Calculated properties

crystal, symmetry, lab value, method, volume [Å³/atom]
Rb2Ga3, I4/mmm, -, DFT (r2SCAN), 29.5
La5Sb4S, Immm, -, r²SCAN+rVV10, 32.9
AgIn5O8, F-43m, -, DFT (r2SCAN), 13.9
Na5ICl4, I4/m, -, r²SCAN+rVV10, 24.0
SrTcTeO6, P312, -, DFT (r2SCAN), 14.3
TlInNpCl6, P42nm, -, r²SCAN+rVV10, 35.1
ZnCo2SbO6, P1, -, r²SCAN+U, 10.6
FePd9Sb2, P4/mmm, -, DFT (r2SCAN), 15.6
LaAuBi, P63/mmc, -, r²SCAN+rVV10, 28.1
Na6FeS4, P63mc, -, DFT (r2SCAN), 21.4
Nb15MoO40F, C2, -, DFT (r2SCAN), 13.9
C2H6TeSBr4, P-1, "volume = 18.30 Å³/atom (120 K, diffraction)", r²SCAN+rVV10, 18.3
LaCuAu3, Cmcm, -, DFT (r2SCAN), 21.0
BaNiPdO4, Imma, -, r²SCAN+U, 13.8
KSmIn2Br6, R3, -, r²SCAN+rVV10, 36.5
Nb2RuIr, P4/mmm, -, DFT (r2SCAN), 15.8
RhIr3, I4/mmm, -, DFT (r2SCAN), 14.1
Cs8Au4HCl3, R-3m, -, r²SCAN+rVV10, 42.5
ErOs2, P63/mmc, -, DFT (r2SCAN), 17.5
La2Pt5Ga4, Fmmm, -, DFT (r2SCAN), 19.4
CaPb2TeO6, P21/c, -, DFT (r2SCAN), 14.5
La3Rh2PtIn3, P-62m, -, DFT (r2SCAN), 23.5
Ag5Al2, Immm, -, DFT (r2SCAN), 16.7
C10H8Cl2HgN2S2, C2/c, -, r²SCAN+rVV10, 13.6
TlH3As4O12, P1, -, DFT (r2SCAN), 12.6
YPtAl2, Cmcm, -, DFT (r2SCAN), 19.0
CaSnN2, Pna21, -, DFT (r2SCAN), 16.5
Ba2CeMoO6, I4/m, -, r²SCAN+U, 15.4
Nb4AlSnC2, P-6m2, -, DFT (r2SCAN), 15.2
CaZr2Pd9, P4/mmm, -, DFT (r2SCAN), 16.3
Ca5MnCl12, C2/m, -, r²SCAN+U+rVV10, 26.6
TiZn5, Immm, -, DFT (r2SCAN), 14.9